Simulation summary

- TaVMoC2 (R3m): PBEsol mean density of states in a window of roughly ±0.2 eV centred on EF 0.622 states/eV per atom, modulus of rigidity (Hill average) 146.3 GPa, isotropic Young's modulus in the Voigt–Reuss–Hill (VRH) scheme 374.9 GPa, elastic stiffness constant C11 486.7 GPa, elastic stiffness constant C12 132.7 GPa, elastic stiffness constant C13 218.2 GPa
- cubic TiWMoNi (F-43m, no. 216): LDA mean density of states in a window of roughly ±0.2 eV centred on EF 1.222 states/eV per atom, average band velocity magnitude at EF 2.674 10⁵ m/s, modulus of rigidity (Hill average) 74.90 GPa, isotropic Young's modulus in the Voigt–Reuss–Hill (VRH) scheme 204.2 GPa, elastic stiffness constant C11 312.6 GPa, elastic stiffness constant C12 216.0 GPa
- tetragonal diplatinum silicide, +0.5% (001) biaxial strain: LDA mean density of states in a window of roughly ±0.2 eV centred on EF 0.258 states/eV per atom, average band velocity magnitude at EF 10.14 10⁵ m/s, E_strain 0.829 meV per atom, direction-averaged in-plane stress σip (positive for tension) 1.730 GPa
- rhombohedral TaNbMoC2 (R3m, no. 160): PBE mean density of states in a window of roughly ±0.2 eV centred on EF 0.527 states/eV per atom
- B2 ZrRu (Pm-3m): PBE+SOC mean density of states in a window of roughly ±0.2 eV centred on EF 0.306 states/eV per atom
- Au2Na (Fd-3m), on the lattice of Au2Pb: TPSS mean density of states in a window of roughly ±0.2 eV centred on EF 0.246 states/eV per atom
- cubic AgAl3 (Pm-3m, no. 221): r2SCAN mean density of states in a window of roughly ±0.2 eV centred on EF 0.323 states/eV per atom
- trigonal HfTi2CN2 (P-3m1, no. 164): PBEsol mean density of states in a window of roughly ±0.2 eV centred on EF 0.332 states/eV per atom, modulus of rigidity (Hill average) 187.1 GPa, isotropic Young's modulus in the Voigt–Reuss–Hill (VRH) scheme 454.6 GPa, elastic stiffness constant C11 500.2 GPa, elastic stiffness constant C12 122.2 GPa, elastic stiffness constant C13 164.3 GPa
- rock-salt scandium arsenide: PW91 mean density of states in a window of roughly ±0.2 eV centred on EF 0.131 states/eV per atom
- Tc (Fm-3m): LDA mean density of states in a window of roughly ±0.2 eV centred on EF 1.068 states/eV per atom, average band velocity magnitude at EF 7.082 10⁵ m/s, modulus of rigidity (Hill average) 157.9 GPa, isotropic Young's modulus in the Voigt–Reuss–Hill (VRH) scheme 411.6 GPa, elastic stiffness constant C11 503.2 GPa, elastic stiffness constant C12 270.6 GPa; vs expt.: Tc (hcp, P63/mmc): shear modulus = 122 GPa (polycrystal, 298 K), Young's modulus = 318 GPa (polycrystal, 298 K)
- D022 NbAl3 (I4/mmm): PBEsol mean density of states in a window of roughly ±0.2 eV centred on EF 0.163 states/eV per atom, average band velocity magnitude at EF 2.885 10⁵ m/s, modulus of rigidity (Hill average) 110.7 GPa, isotropic Young's modulus in the Voigt–Reuss–Hill (VRH) scheme 260.4 GPa, elastic stiffness constant C11 258.2 GPa, elastic stiffness constant C12 101.2 GPa
- hcp Ag (P63/mmc): r2SCAN mean density of states in a window of roughly ±0.2 eV centred on EF 0.276 states/eV per atom, average band velocity magnitude at EF 13.79 10⁵ m/s, unscreened plasma energy averaged over polarisation directions 9.224 eV, ħω_p,ab 9.220 eV, ωp ∥ c 9.233 eV, direction-averaged ρλ 8.464 10⁻¹⁶ Ω m²; vs expt.: Ag (Fm-3m): plasma energy = 8.9 eV (Drude fit to optical data), plasma energy = 9.12 eV (Drude model), plasma energy = 9.01 eV (from infrared optical properties)
- CsCl-type MgPd: RPBE mean density of states in a window of roughly ±0.2 eV centred on EF 0.430 states/eV per atom, unscreened plasma energy averaged over polarisation directions 7.492 eV, direction-averaged ρλ 8.262 10⁻¹⁶ Ω m²
- tetragonal titanium hydride (TiH2) (P42/mnm, no. 136): r2SCAN mean density of states in a window of roughly ±0.2 eV centred on EF 0.296 states/eV per atom, unscreened plasma energy averaged over polarisation directions 2.252 eV, ħω_p,ab 2.292 eV, ωp ∥ c 2.171 eV, direction-averaged ρλ 32.61 10⁻¹⁶ Ω m², ρ0λ within the basal plane 30.94 10⁻¹⁶ Ω m²
- orthorhombic WNbCSi (Pmm2, no. 25), same cell size and shape as WMoCSi: PBE mean density of states in a window of roughly ±0.2 eV centred on EF 0.571 states/eV per atom, average band velocity magnitude at EF 3.486 10⁵ m/s
- diamond cubic tin, uniaxially strained by -2.4% along [110], zero transverse strain: WC mean density of states in a window of roughly ±0.2 eV centred on EF 0.073 states/eV per atom
- rock-salt lanthanum phosphide (Fm-3m, no. 225), at 6 GPa: WC+SOC mean density of states in a window of roughly ±0.2 eV centred on EF 0.128 states/eV per atom
- cubic ZnPt (Pm-3m, no. 221): revPBE mean density of states in a window of roughly ±0.2 eV centred on EF 0.491 states/eV per atom
- trigonal AlCu (P3m1, no. 156): LDA mean density of states in a window of roughly ±0.2 eV centred on EF 0.286 states/eV per atom, average band velocity magnitude at EF 7.840 10⁵ m/s
- γ-titanium aluminide (P4/mmm, no. 123), at 20 GPa: PBEsol mean density of states in a window of roughly ±0.2 eV centred on EF 0.836 states/eV per atom, average band velocity magnitude at EF 3.974 10⁵ m/s, unscreened plasma energy averaged over polarisation directions 5.449 eV, ħω_p,ab 5.608 eV, ωp ∥ c 5.116 eV, direction-averaged ρλ 7.667 10⁻¹⁶ Ω m²
- cubic TiAg2In (Fm-3m, no. 225): PBEsol mean density of states in a window of roughly ±0.2 eV centred on EF 0.590 states/eV per atom, average band velocity magnitude at EF 3.772 10⁵ m/s, modulus of rigidity (Hill average) 27.09 GPa, isotropic Young's modulus in the Voigt–Reuss–Hill (VRH) scheme 75.56 GPa, elastic stiffness constant C11 123.2 GPa, elastic stiffness constant C12 117.9 GPa
- cubic lithium (Li) (Im-3m, no. 229): PBEsol mean density of states in a window of roughly ±0.2 eV centred on EF 0.480 states/eV per atom, average band velocity magnitude at EF 8.381 10⁵ m/s, unscreened plasma energy averaged over polarisation directions 6.711 eV, direction-averaged ρλ 9.441 10⁻¹⁶ Ω m²; vs expt.: plasma energy = 6.4 eV (Drude fit to optical data)
- alpha-Ti (P63/mmc), +1.5% biaxial strain in the (0001) plane: PBEsol mean density of states in a window of roughly ±0.2 eV centred on EF 1.075 states/eV per atom, average band velocity magnitude at EF 2.713 10⁵ m/s, unscreened plasma energy averaged over polarisation directions 3.989 eV, ħω_p,ab 4.034 eV, ωp ∥ c 3.899 eV, direction-averaged ρλ 11.26 10⁻¹⁶ Ω m²; vs expt.: unstrained Ti (P63/mmc): plasma energy = 2.52 eV (Drude fit by eye to infrared optical constants)
- CsCl-type RhIn (Pm-3m): r2SCAN mean density of states in a window of roughly ±0.2 eV centred on EF 0.522 states/eV per atom, average band velocity magnitude at EF 4.046 10⁵ m/s, unscreened plasma energy averaged over polarisation directions 5.057 eV, direction-averaged ρλ 13.17 10⁻¹⁶ Ω m²
- Sn2Ge (Fm-3m): LDA mean density of states in a window of roughly ±0.2 eV centred on EF 0.393 states/eV per atom, average band velocity magnitude at EF 9.368 10⁵ m/s
- L12 ScPt3 (Pm-3m, no. 221), [001] axis strained uniaxially by +1.5%: PBE mean density of states in a window of roughly ±0.2 eV centred on EF 0.678 states/eV per atom, average band velocity magnitude at EF 3.903 10⁵ m/s
- C54 TiSi2 (Fddd): r2SCAN mean density of states in a window of roughly ±0.2 eV centred on EF 0.339 states/eV per atom, unscreened plasma energy averaged over polarisation directions 5.372 eV, direction-averaged ρλ 12.09 10⁻¹⁶ Ω m²; vs expt.: plasma energy = 4.2 eV (optical)
- cubic yttrium hexaboride (YB6) (Pm-3m, no. 221), +1.5% (001) biaxial strain: r2SCAN mean density of states in a window of roughly ±0.2 eV centred on EF 0.121 states/eV per atom, E_strain 6.674 meV per atom, direction-averaged in-plane stress σip (positive for tension) 7.071 GPa
- orthorhombic ZrTa3C4 (Pmmm, no. 47): MS2 mean density of states in a window of roughly ±0.2 eV centred on EF 0.313 states/eV per atom
- rhombohedral Ni3Hf2S2 (R-3m, no. 166): PBE mean density of states in a window of roughly ±0.2 eV centred on EF 0.699 states/eV per atom
- B2 TiRu: r2SCAN mean density of states in a window of roughly ±0.2 eV centred on EF 0.225 states/eV per atom, average band velocity magnitude at EF 7.495 10⁵ m/s, unscreened plasma energy averaged over polarisation directions 4.696 eV, direction-averaged ρλ 16.66 10⁻¹⁶ Ω m²
- trigonal CuTiS2 (P-3m1, no. 164): WC mean density of states in a window of roughly ±0.2 eV centred on EF 0.606 states/eV per atom, average band velocity magnitude at EF 3.473 10⁵ m/s